Formula	Space group	Theory	Net magnetic moment [μB per atom]	measured
cubic Ba2NiO6Re	No. 225	r2SCAN+U	0.30	saturation moment per atom 0.1 μB